Calculated properties

LaRu2Al2B in P4/mmm, no. 123, C_{B}, 12.5% C-doped; r²SCAN; DOS within ~0.4 eV of EF 0.366 states/eV per atom
Cd4SSeTe2 in R3m; PET-OMat-S (machine-learned potential) (remark: without LO-TO splitting); maximum zone-center phonon frequency (no LO-TO splitting) 249 cm-1
Co4IrPtNi2Si8 in Cm, no. 8; GFN1-xTB (tight binding); highest zone-center phonon frequency of the computed cell 406.2 cm-1; formation energy referenced to the Pm phases of Co2PtNiSi4 and Co2IrNiSi4 -1.214 meV/atom
CdHgSTe in R3m, (11-20) surface, 4.4 Å film; r²SCAN; surface energy γ 0.16 J/m2
hexagonal Na3Bi in P63/mmc, no. 194, (0001)-oriented surface, film 19.2 angstroms in thickness; LDA (remark: doubtful); E_vac − EF 3.02 eV
AsSbSeTe2 in R3m, sheet, 2 layers; PW91 (remark: doubtful); VBM depth below vacuum 4.71 eV
YF3 in Pm-3m, Mn substituting for Y, 1 in 8; r²SCAN; total spin moment per cell 4 Bohr magnetons; maximum local spin moment 3.820 Bohr magnetons
Ta2VC3 in Immm, no. 71, (010)-oriented surface, film 6.5 angstroms in thickness; GGA-PBE (remark: doubtful: it includes the strain energy of another functional's geometry); surface energy γ 1.48 J/m2
Al2AsBi in R3m, (11-20) surface, 4.2 Å film; PBE+D3(BJ); calculated direct gap Eg,dir 1.671 eV
Ti2NbVSi8 in Pmm2, no. 25; LDA (remark: doubtful: it includes the strain energy of another functional's geometry); E_f -0.54 eV atom⁻¹
SiO2 in R32, (10-10) surface, 9.3 Å film; HSE06@PBE; calculated direct gap Eg,dir 5.647 eV; vs experiment: bulk SiO2 (P42/mnm): optical gap 8.75 eV (single crystal, 290 K, optical absorption threshold)
ZnSiN2 in R-3m, no. 166, (11-20)-oriented surface, film 8.5 angstroms in thickness; GGA-PBE; surface energy γ 1.35 J/m2